First-principles data

tetragonal hafnium oxide (+1.6% uniaxial strain along [100]) was studied in B3LYP, where its calculated VBM–CBM gap equals 6.54 eV. Experimentally, unstrained HfO2 (monoclinic, P21/c) has a band gap of 6.0 eV (approximate).
NiPt<sub>2</sub>CoSi<sub>4</sub> (No. 6) (+3% biaxial strain in the (001) plane) was studied in r2SCAN meta-GGA, where its calculated VBM–CBM gap equals 0.00 eV.
Within PW91, zinc-blende CdSe (F-43m) is found to have a calculated VBM–CBM gap of 0.57 eV. Experimentally, it has a band gap of 1.7 eV (sphalerite, 300 K, direct).
Within GGA-PBEsol, MgAl2O4 spinel (Fd-3m) (-1% biaxial strain in the (001) plane) is found to have a calculated VBM–CBM gap of 5.29 eV.
Within HSE06@PBE, GeSi<sub>2</sub>O<sub>6</sub> (No. 5) (+1% biaxial strain in the (100) plane) is found to have a calculated VBM–CBM gap of 6.28 eV.
Co4NiGe10 (I4/mmm) was studied in GGA-PBEsol, where its calculated VBM–CBM gap equals 0.00 eV.
Within rSCAN, NiCo<sub>4</sub>Si<sub>10</sub> (No. 71) (at 2 GPa) is found to have a calculated VBM–CBM gap of 0.00 eV.
A 2D sheet of BiMnSbSe<sub>4</sub> was studied in WC, where its calculated VBM–CBM gap equals 0.32 eV.
Within DFT-LDA, monoclinic tantalum ditelluride (No. 12) (+2% uniaxial strain along [100]) is found to have a calculated VBM–CBM gap of 0.00 eV. In experiments on unstrained TaTe2 (C2/m), the band gap is 0 eV (metallic, no gap).
magnesite (MgCO3) (R-3c) was studied in GGA-PBE, where its calculated VBM–CBM gap equals 5.10 eV.
Zn<sub>2</sub>Cd<sub>2</sub>S<sub>3</sub>Se (No. 156) was studied in PBE+D3, where its calculated VBM–CBM gap equals 0.77 eV.
tetradymite-type Sb<sub>2</sub>SeTe<sub>2</sub> (No. 166) (+3% biaxial strain in the (0001) plane) was studied in HSE06 hybrid DFT (remark: doubtful: the step to a band edge, which was taken from another method's bands, may not hold here), where its calculated VBM–CBM gap equals 0.00 eV. Measurements on unstrained Sb2SeTe2 (R-3m) find a band gap of 0.34 eV (296 K, optical transmission).
Within HSE06 hybrid DFT, a 2D sheet of Cd<sub>2</sub>PI is found to have a calculated VBM–CBM gap of 1.34 eV.
Within PBE+U, rutile nickel fluoride is found to have a calculated VBM–CBM gap of 4.65 eV. Experimentally, it has a band gap of 9.0 eV.
Within r2SCAN meta-GGA, Co<sub>2</sub>CS (No. 31) is found to have a calculated VBM–CBM gap of 0.00 eV.
AlInSc<sub>2</sub>N<sub>4</sub> (No. 10) (+3.6% shear strain between [100] and [010]) was studied in GGA-PBE, where its calculated VBM–CBM gap equals 1.35 eV.
Within HSE06@PBE, tetragonal AuCsI<sub>3</sub> (-2.4% biaxial strain in the (100) plane) is found to have a calculated VBM–CBM gap of 1.02 eV. As measured, unstrained AuCsI3 (I4/mmm) has a band gap of 1.31 eV.
Within HSE06 hybrid DFT, V<sub>4</sub>Pb<sub>3</sub>Ba<sub>3</sub>S<sub>16</sub> (No. 12) is found to have a calculated VBM–CBM gap of 1.68 eV.
A sheet of CdMgCl4 (strained +0.8% along both in-plane axes) was studied in HSE06 hybrid DFT, where its calculated VBM–CBM gap equals 5.59 eV.
Within HSE06@PBE, a sheet of In6TeS5 (+1.5% uniaxial strain along a shortest lattice vector, other dimensions held) is found to have a calculated VBM–CBM gap of 2.54 eV.
Within HSE06@PBE, TaNbO5 (Pm) (+1% biaxial strain in the (010) plane) is found to have a calculated VBM–CBM gap of 3.79 eV.
Within GGA-PBE, a 2D sheet of Bi<sub>2</sub>MnTe<sub>4</sub> is found to have a calculated VBM–CBM gap of 0.76 eV.
elpasolite Cs2LiYCl6 (Fm-3m) (+2% uniaxial strain along [110]) was studied in WC, where its calculated VBM–CBM gap equals 4.80 eV. Measurements on unstrained Cs2LiYCl6 (Fm-3m) find a band gap of 7.5 eV (estimate from optical spectroscopy).
B4 magnesium oxide (+1.8% shear strain between [1-100] and [0001]) was studied in GGA-PBE, where its calculated VBM–CBM gap equals 3.40 eV. Experiment gives unstrained MgO (rock salt, Fm-3m) a band gap of 7.7 eV.
InTe (Pm-3m) was studied in WC, where its calculated VBM–CBM gap equals 0.00 eV. As measured, InTe (tetragonal TlSe-type, I4/mcm) has a band gap of 0.4 eV (77 K, scanning tunnelling spectroscopy).
Within GGA-PBE, Li2CaGeO4 (I-42m) (-1.5% biaxial strain in the (001) plane, other dimensions held) is found to have a calculated VBM–CBM gap of 4.34 eV.
chalcopyrite BeSiN2 (I-42d) (+2.4% uniaxial strain along [001]) was studied in PBE+D3(BJ), where its calculated VBM–CBM gap equals 3.53 eV.
Al<sub>5</sub>InP<sub>2</sub>As<sub>4</sub> (No. 25) was studied in GW (G₀W₀@PBE), where its calculated VBM–CBM gap equals 1.84 eV.
beta-quartz silica (+1% uniaxial strain along [11-20]) was studied in GGA-PBE, where its calculated VBM–CBM gap equals 5.52 eV. Measurements on unstrained SiO2 (phase not stated) find a band gap of 9.0 eV (300 K).
Within GGA-PBE, a sheet of AlCl3 (strained -1% along both in-plane axes) is found to have a calculated VBM–CBM gap of 5.53 eV.
SnSi<sub>5</sub> (No. 12) (+1.5% biaxial strain in the (100) plane) was studied in DFT-LDA, where its calculated VBM–CBM gap equals 0.16 eV.
Within GGA-PBE, GeHfO4 (Cmmm) is found to have a calculated VBM–CBM gap of 1.50 eV.